{"formula": "LaNbO4", "sg": "No. 115", "case": "with the lattice vectors of YNbO4", "xc": "DFT-HSE06", "calculated direct band gap [eV]": 2.784, "expt.": "LaNbO4 (C2/c): optical gap = 4.35 eV (from a fit that allows for excitons, at an unstated temperature, by diffuse reflectance, on a powder)"}
{"formula": "Ga3AlAs4", "sg": "P3m1", "case": "+1.5% uniaxial strain along [0001], other dimensions held", "xc": "GFN1-xTB (tight binding)", "strain energy per atom [meV per atom]": 1.852, "uniaxial stress σ (positive in tension) [GPa]": 1.658}
{"formula": "InGa3AlP5", "sg": "No. 160", "case": "+0.75% equibiaxial strain in (0001)", "xc": "DFT-PBEsol", "calculated Eg [eV]": 1.10}
{"formula": "Cd5SSe2Te2", "sg": "No. 160", "xc": "PET-OMAD-S (machine-learned potential)", "compression modulus [GPa]": 47}
{"formula": "Zr2AgIn", "sg": "No. 99", "case": "with the lattice vectors of Ti2AgIn", "xc": "DFT-PBEsol", "density of states N(E) averaged over approximately EF ± 0.2 eV [states/eV per atom]": 0.737, "average Fermi velocity [10⁵ m/s]": 3.535}
{"formula": "ZrTiSnSe6", "case": "atomically thin sheet, +2.4% in-plane biaxial strain", "xc": "DFT-HSE06", "electron affinity χ [eV]": 5.32}
{"formula": "Ga2AlP2As", "sg": "No. 156", "xc": "DFT-r2SCAN", "effective mass of electrons [mₑ]": 0.37}
{"formula": "Zn2SnGeO6", "sg": "No. 146", "xc": "rigid-ion Morse (force field)", "arithmetic mean of the Voigt and Reuss shear moduli [GPa]": 108.8, "isotropic Young's modulus in the Voigt–Reuss–Hill (VRH) scheme [GPa]": 278.4, "C11 [GPa]": 362.1, "C12 [GPa]": 133.1, "C13 [GPa]": 133.6, "C33 [GPa]": 363.9}
{"formula": "ordered Hf0.5Zr0.5N", "sg": "No. 187", "xc": "DFT-PBEsol", "lowest zone-centre optic mode frequency (negative when imaginary) [1/cm]": 156.6}
{"formula": "AuGaSeTe", "sg": "No. 160", "xc": "SevenNet-0 (machine-learned potential)", "arithmetic mean of the Voigt and Reuss shear moduli [GPa]": 8.73, "isotropic Young's modulus in the Voigt–Reuss–Hill (VRH) scheme [GPa]": 24.59, "C11 [GPa]": 69.05, "C12 [GPa]": 49.20, "C13 [GPa]": 29.78, "C33 [GPa]": 54.48}
{"formula": "SbFeO3", "sg": "No. 161", "case": "-0.5% equibiaxial strain in (0001)", "xc": "PET-OMat-S (machine-learned potential)", "atomic volume [Å^3/atom]": 13.6}
{"formula": "ordered Sn0.3Ge0.3Si0.4", "sg": "No. 44", "xc": "DFT-PBE", "atomic volume [Å^3/atom]": 25.7}
{"formula": "BaSrOSe", "sg": "No. 123", "xc": "MS2", "remark": "doubtful", "effective mass of electrons [mₑ]": 0.40}
{"formula": "hcp Mg", "xc": "PBE+D3(BJ)", "lowest zone-centre optic mode frequency (negative when imaginary) [1/cm]": 137.3}
{"formula": "orthorhombic ZnSiN2", "sg": "No. 33", "case": "under uniaxial strain of +1.5% in the [100] direction", "xc": "DFT-PBEsol", "static dielectric constant ε0": 9.7}
{"formula": "Fe2CoPt5Ni2", "sg": "No. 99", "case": "-0.5% equibiaxial strain in (100)", "xc": "DFT-PBE", "lattice constant c [angstrom]": 18.45, "crystallographic density Dx [g cm⁻³]": 15.47, "⟨dNN⟩ [angstrom]": 2.654, "shortest center-to-vertex distance in the Pt coordination polyhedron [angstrom]": 2.628, "largest Pt–ligand distance in the first coordination shell [angstrom]": 2.723, "strain perpendicular to the (100) plane [%]": 0.359}
{"formula": "LaGa2", "sg": "No. 191", "case": "-0.5% equibiaxial strain in (0001)", "xc": "DFT-PBEsol", "lattice constant a [angstrom]": 4.275, "lattice constant c [angstrom]": 4.383, "crystallographic density Dx [g cm⁻³]": 6.663, "⟨dNN⟩ [angstrom]": 2.746, "shortest center-to-vertex distance in the La coordination polyhedron [angstrom]": 3.301, "largest La–ligand distance in the first coordination shell [angstrom]": 3.301, "expt.": "unstrained LaGa2 (AlB2 type, P6/mmm): a = 4.32, c = 4.416 Å"}
{"formula": "SiO2", "sg": "No. 141", "xc": "PBEsol+D3", "atomic volume [Å^3/atom]": 8.6, "expt.": "SiO2 (P3221): volume = 12.56 Å³/atom (diffraction)"}
{"formula": "NdVO3", "sg": "Pm-3m", "case": "at 3 GPa", "xc": "MACE-MPA-0 (machine-learned potential)", "atomic volume [Å^3/atom]": 12.0, "expt.": "NdVO3 (Pm-3m) at ambient pressure: volume = 11.77 Å³/atom (diffraction)"}
{"formula": "CrFe4", "sg": "C2/m", "xc": "DFT-PBEsol", "atomic volume [Å^3/atom]": 11.0}
{"formula": "Ba2ZrTiO6", "sg": "No. 123", "case": "under uniaxial strain of +1% in the [001] direction", "xc": "r²SCAN+rVV10", "remark": "doubtful", "directional harmonic mean hole mass ⟨1/mh*⟩⁻¹ [mₑ]": 1.256}
{"formula": "TiNbAlC", "sg": "No. 187", "case": "uniaxial strain ∥ [0001]: +3%, transverse dimensions constant", "xc": "RPBE", "density of states N(E) averaged over approximately EF ± 0.2 eV [states/eV per atom]": 0.350}
{"formula": "Pb2ZrTiO6", "sg": "No. 38", "xc": "DFT-PBEsol", "remark": "without LO-TO splitting", "highest-frequency Γ mode without LO–TO splitting [1/cm]": 717}
{"formula": "NaNbS2", "sg": "No. 194", "case": "(10-10) plane strained biaxially by -3.6%, remaining dimensions unchanged", "xc": "DFT-PBE", "strain energy per atom [meV per atom]": 31.57, "average in-plane stress (σxx + σyy)/2 (tensile > 0) [GPa]": -8.131}
{"formula": "ordered Sn0.375Si0.625", "sg": "No. 215", "xc": "DFT-PBEsol", "atomic volume [Å^3/atom]": 25.0}
{"formula": "GeSi3C6", "sg": "Cm", "case": "+2.4% biaxial strain in the (010) plane", "xc": "CHGNet 0.3.0 (machine-learned potential)", "remark": "doubtful: it relaxed to a cell whose proportions differ from the given one's by over 8%", "strain energy per atom [meV per atom]": 16.61, "average in-plane stress (σxx + σyy)/2 (tensile > 0) [GPa]": 10.89}
{"formula": "Cs2CuMn3F12", "sg": "No. 166", "xc": "PBE+U", "lattice constant a [angstrom]": 7.646, "lattice constant c [angstrom]": 17.94}
{"formula": "K3Sb2Cl9", "sg": "P321", "case": "-3% biaxial strain in the (0001) plane", "xc": "DFT-PBEsol", "atomic volume [Å^3/atom]": 30.8}
{"formula": "Sn4C3Ge", "sg": "No. 215", "xc": "DFT-PBE", "atomic volume [Å^3/atom]": 19.4}
{"formula": "Pb2FeBiO6", "sg": "No. 225", "xc": "DFT-PBEsol", "remark": "not the ground state", "atomic volume [Å^3/atom]": 13.5}
{"formula": "SnZn3Zr4O12", "sg": "Im-3", "xc": "DFT-PBEsol", "crystallographic density Dx [g cm⁻³]": 6.020, "⟨dNN⟩ [angstrom]": 2.081, "lattice constant a [angstrom]": 7.835, "Zr-site bond length averaged over the 6 nearest neighbours [angstrom]": 2.096}
{"formula": "Ir7Pt", "sg": "No. 65", "case": "+2.4% equibiaxial strain in (010)", "xc": "vdW-DF-C09", "atomic volume [Å^3/atom]": 14.6}